First-principles data

With r²SCAN+U, we obtain for Li2BaMg6Ti6O20 (space group R-3) a cell volume per atom of 10.8 Å^3/atom.
With r²SCAN+rVV10, we obtain for rock-salt barium telluride (space group Fm-3m) a net spin moment of 0.00 μB/atom.
Calculations on Ni2VSn (space group I4/mmm) with r²SCAN yield a cell volume per atom of 16.0 Å^3/atom. In the lab, Ni2VSn (Fm-3m) shows a volume of 13.74 Å³/atom (diffraction).
With r²SCAN, we obtain for Ti9N11 (space group P4/mmm) a net spin moment of 0.00 μB/atom.
Calculations on Ga2Cr7Te16 (space group R-3m) with r²SCAN+D4 yield an exfoliation energy normalised by in-plane area of 30.7 meV/Å^2 and an E_exf (no vdW term) of 16.4 meV/Å^2.
Calculations on BiMg3Al5Te9 (space group P1) with HSE yield a calculated direct gap Eg^dir of 2.02 eV and a calculated band gap in the presence of spin-orbit coupling of 1.90 eV.
With r²SCAN+rVV10, we obtain for K6Li3Al3Sb2As4 (space group C2/c) a heat of formation of -0.75 eV/atom.
Calculations on TlIn5Zr2(BO3)8 (space group R-3) with r²SCAN yield a cell volume per atom of 11.4 Å^3/atom.
With GGA-PBEsol, we obtain for the (01-12) surface of BaHf2N3 (space group P-3m1) a specific surface energy of 1.11 J/m2.
With HSE, we obtain for AgCuGaBS4 (space group I-4) a calculated band gap of 2.87 eV.
Calculations on Zn3IO6 (space group R3) with evGW0 from r²SCAN yield a smallest direct gap from eigenvalue self-consistent GW0 of 3.75 eV.
Calculations on Ta10NbPd (space group P4/mmm) (element: Pd) with r²SCAN yield a surface energy of the most stable facet and termination of 1.89 J/m2, a work function of the most stable termination of the lowest-energy surface of 4.11 eV and a plan-view Pd share of the lowest-surface-energy plane of 96 %.
With the study of adsorption in HSE06 (starting from r²SCAN's structures), we obtain for the (010) surface of Rb2NiAs2 (space group Cmcm) (slab: large) an energy of adsorption of CO from the Heyd–Scuseria–Ernzerhof (HSE06) functional of -0.30 eV.
Calculations on Ru7Nb3O20 (space group P2/c) with r²SCAN yield a heat of formation of -1.71 eV/atom.
With r²SCAN+rVV10, we obtain for GaAl5Sb2As4 (space group P-4m2) a heat of formation of -0.45 eV/atom.
Calculations on La5Ni2Pd2In (space group P2/m) with r²SCAN yield a bulk modulus B0 of 61 GPa.
Calculations on CsCl-type PdZn with r²SCAN yield a cell volume per atom of 13.9 Å^3/atom. Experimentally, PdZn (P4/mmm) has a volume of 14.06 Å³/atom (diffraction).
With r²SCAN, we obtain for Chevrel-phase Mo3Te4 (2-1-13) a specific surface energy of 0.36 J/m2.
With the study of doping limits (r²SCAN, against HSE06's band edges), we obtain for ordered Ge0.125Si0.875 (space group P63mc) an E_pin(p-type) − E_VBM of -1.49 eV and an n-type doping limit below the CBM of -1.22 eV.
Calculations on Ra9Hg2Se9 (space group Cmcm) with r²SCAN+rVV10 yield a modulus of elasticity in shear of 19 GPa and a Young's modulus E of 48 GPa.
Calculations on Ta7WGe16 (space group P222) with r²SCAN yield a cell volume per atom of 16.2 Å^3/atom.
Calculations on Bi12MoO20 (space group I23) with r²SCAN+rVV10 yield a D_calc of 9.24 g/cm³, an energy above the lowest-energy combination of other phases of 49 meV per atom and a cohesion energy of 4.23 eV/atom.
Calculations on Ir5Pd2 (0001) (space group R-3m) with r²SCAN yield a r2SCAN molecular adsorption energy of H2 of -0.27 eV.
Calculations on Cs12O3Te2 (space group R-3m) with r²SCAN+rVV10 yield a D_calc of 3.74 g/cm³, a cohesion energy of 2.45 eV/atom and a DOS(EF) of 0.307 per eV per atom.
Calculations on apatite-type Gd5Si3O12N with r²SCAN yield a bulk modulus B0 of 128 GPa.
With HSE, we obtain for CsScS2 (space group P3121) a calculated direct gap Eg^dir of 3.70 eV and a calculated band gap in the presence of spin-orbit coupling of 3.64 eV.
Calculations on tantalum monosulfide (space group P-6m2) with r²SCAN yield a heat of formation of -0.80 eV/atom.
With r²SCAN, we obtain for TaW4 (space group I4/m) a heat of formation of -0.08 eV/atom.
With r²SCAN, we obtain for NiPd2Pt2 (space group I4/mmm) a heat of formation of -0.10 eV/atom.
Calculations on LiBa7Ca8(O2)16 (space group P1) with PBE0 yield a calculated band gap of 2.47 eV.
With GGA-PBEsol, we obtain for Sc2SiS (space group P63/mmc) a net spin moment of 0.00 μB/atom.
Calculations on the (010) surface of Cu3AlSiSe5 (space group Cc) with r²SCAN yield a specific surface energy of 0.25 J/m2.